At the GGA-PBEsol level, In replacing Fe in L21 GaCo2Fe (1 in every 8 substituted) shows a ΔE_sub of 1.2 eV.
According to HSE06+D3, a sheet of triclinic GaSe2 (P-1) (2L) has a theoretical direct gap Eg,dir of 1.518 eV and a harmonic average of the effective mass of holes over crystal directions of 2.326 m_e.
At the TASK level, the (110) surface plane of tetragonal Ir8Nb (I4/mmm) (17.4-Å-thick slab) shows a DOS within ~0.2 eV of EF of 0.918 states/eV per atom.
According to WC, a neutral Sc-on-Ga antisite (site 2 of 3) in Sc6InGa5 (Immm) (24-atom cell, from the pure elements) (remark: doubtful: it includes the strain energy of another functional's geometry) has a defect formation enthalpy ΔHf of 0.7 eV.
At the GGA-PBEsol level, TiCo2Ge (Fm-3m) shows a magnetic moment of 0.5 μ_B/atom. Experimentally, TiCo2Ge (Fm-3m) has a saturation moment per atom of 0.485 μB (L2_1 Heusler, 5 K, SQUID magnetometry).
According to HSE, monoclinic AlGa5N2P4 (Cm) has a theoretical maximum bandgap in the neighbourhood of the Fermi energy of 1.154 eV and a theoretical E_LUMO − E_HOMO of 1.154 eV.
At the r2SCAN+SOC level, rhombohedral Pt3Ru2 (R-3m) shows a DOS within ~0.4 eV of EF of 1.012 states/eV per atom.
At the PET-OMAD-S (machine-learned potential) level, Al replacing Si (next to 1 Mo, 5 Si and 4 W) in orthorhombic MoW2HfSi8 (Fmmm) (1 in every 16 substituted) shows a ΔE_sub of 0.3 eV.
According to GGA-PBEsol, a substitutional Sb impurity in hcp Co (P63/mmc) (1 in every 36 substituted) has a ΔE_sub of 0.4 eV.
At the r2SCAN+D3(BJ) level, the (001) surface plane of orthorhombic SnSr2 (Pnma) (5.0-Å-thick slab) shows an E_surf of 0.6 J/m^2.
At the HSE level, the neutral Sn self-interstitial in hexagonal SnSc2N (P63/mmc) (32 atoms/cell) shows a DOS within ~0.4 eV of EF of 0.326 states/eV per atom.
According to r²SCAN, Sn substituting for Zn in MgZnO2 (P3m1) (1 in 9) has a ΔE_sub of 2.3 eV.
According to r2SCAN+rVV10, the (110) surface plane of cubic CdLi2Ge (Fm-3m) (4.5-Å-thick slab) (remark: doubtful) has an E_vac − EF of 3.6 eV.
According to PET-MAD-S 1.6 (machine-learned potential), PtPd2Te6 (R-3) has an E_form of -0.4 eV atom⁻¹.
At the LDA level, a (110) film of ZnNi2Mo (~7 Å thick, outermost Mo replaced by Cr) shows a magnetic moment of 0.3 μ_B/atom.
At the r²SCAN level, a neutral missing Sn atom (14-fold site) in monoclinic Sn3Au (C2) (supercell size: 32 atoms, chemical potential limit: Sn-rich) (remark: doubtful: it includes the strain energy of another functional's geometry) shows a defect formation enthalpy ΔHf of -0.1 eV.
According to GGA-PBEsol, tetragonal Ga6Ni2Ru3Co (I4mm) has a volumetric mass density of 9.848 g cm⁻³, an average distance from each atom to its closest neighbor of 2.527 Å, a lattice constant a of 4.190 Å, a cell length c of 17.25 Å, a mean nearest-neighbour (NN) distance of cobalt for a coordination number of 8 of 2.541 Å and a mean nearest-neighbour (NN) distance of ruthenium for a coordination number of 8 of 2.555 Å.
According to r²SCAN, the (110) surface of half-Heusler TiRhSb (F-43m) (4.3 Å film) has a theoretical band-gap energy of 0.4 eV.
According to r²SCAN, a neutral missing Pd atom in L10 CdPd (32 atoms/cell) has a mean outward relaxation of the nearest neighbours around the defect of -0.022 Å and a largest atomic shift in the host crystal of 0.053 Å.
According to r²SCAN, Ni substituting for Pd in TiPdTe4 (P-3m1) (1 in 4) has a DOS within ~0.4 eV of EF of 0.604 states/eV per atom.
At the r²SCAN level, monoclinic PdCo4Mn (P2/m) shows a DOS within ~0.4 eV of EF of 0.686 states/eV per atom, a spin polarization ratio near the Fermi energy of -59.10 % and a maximum spin magnetic moment on a single atom of 3.772 μB.
At the r²SCAN level, the (100) surface plane of tetragonal Ni3GeSe4 (I-42m) (5.4-Å-thick slab) shows a DOS within ~0.2 eV of EF of 0.624 states/eV per atom.
At the GGA-PBEsol level, the (100) surface plane of monoclinic GaPd2Ca2 (C2/c) (14.3-Å-thick slab) shows a DOS within ~0.2 eV of EF of 0.486 states/eV per atom.
At the HSE level, tetragonal RuNb8 (I4/mmm) (remark: doubtful: it includes the strain energy of another functional's geometry) shows an E_form of -0.2 eV atom⁻¹.